DFT results

Fe$_4$Co (space group I4/mmm) was studied in r2SCAN meta-GGA, where its largest atomic moment equals 2.90 μB, its magnetisation equals 2.51 T, its size of the spin polarisation at Fermi level equals 39 % and its lead of parallel spins over the best other order equals 151 meV per magnetic atom. Within r2SCAN+U, cobalt(II) pyrovanadate (space group P2$_1$/c) is found to have a largest atomic moment of 2.59 μB, a magnetisation of 0.00 T and a lead of parallel spins over the best other order of -3 meV per magnetic atom. Within r2SCAN meta-GGA, Ba$_4$Mo$_3$O$_{10}$ (space group I4/mmm) is found to have a largest atomic moment of 0.90 μB, a magnetisation of 0.00 T and a size of the spin polarisation at Fermi level of 0.00 %. ZrWO$_4$ (space group I4$_1$/amd) was studied in r2SCAN meta-GGA, where its largest atomic moment equals 1.07 μB, its magnetisation equals 0.00 T and its lead of parallel spins over the best other order equals -4 meV per magnetic atom. GdRhTe (space group F$\bar{4}$3m) was studied in r2SCAN meta-GGA, where its largest atomic moment equals 7.05 μB, its magnetisation equals 1.16 T and its lead of parallel spins over the best other order equals 3 meV per magnetic atom. Within r2SCAN meta-GGA, barium superoxide (space group C2/c) (remark: the magnetic order is undecided) is found to have a largest atomic moment of 0.42 μB, a magnetisation of 0.32 T and a lead of parallel spins over the best other order of 3 meV per magnetic atom. Co$_{13}$Pt$_3$ (space group P$\bar{6}$m2) was studied in r2SCAN+rVV10, where its largest atomic moment equals 2.05 μB, its magnetisation equals 1.60 T, its size of the spin polarisation at Fermi level equals 67 % and its lead of parallel spins over the best other order equals 127 meV per magnetic atom. Within r2SCAN meta-GGA, MnSnSb (space group Fmmm) is found to have a largest atomic moment of 3.78 μB, a magnetisation of 0.00 T, a size of the spin polarisation at Fermi level of 0.00 % and a lead of parallel spins over the best other order of -45 meV per magnetic atom. bcc elemental iron was studied in r2SCAN meta-GGA, where its largest atomic moment equals 2.81 μB, its magnetisation equals 2.62 T, its size of the spin polarisation at Fermi level equals 66 % and its lead of parallel spins over the best other order equals 365 meV per magnetic atom. In the lab, Fe (Im-3m) shows an ordered moment of 2.2 μB (for Fe, neutron scattering) and a saturation magnetisation of 2.145 T (300 K). Within HSE06 hybrid DFT, MnSc$_2$O$_4$ (space group Fd$\bar{3}$m) is found to have a largest atomic moment of 4.14 μB, a magnetisation of 0.00 T and a lead of parallel spins over the best other order of -6 meV per magnetic atom. Within GGA-PBEsol, TiAu$_2$ (space group I4/mmm) is found to have a largest atomic moment of 0.35 μB, a magnetisation of 0.00 T, a size of the spin polarisation at Fermi level of 0.00 % and a lead of parallel spins over the best other order of -7 meV per magnetic atom. Within r2SCAN+U, Li2NiTiO4 (space group P2/m) is found to have a largest atomic moment of 1.67 μB, a magnetisation of 0.00 T and a lead of parallel spins over the best other order of -4 meV per magnetic atom.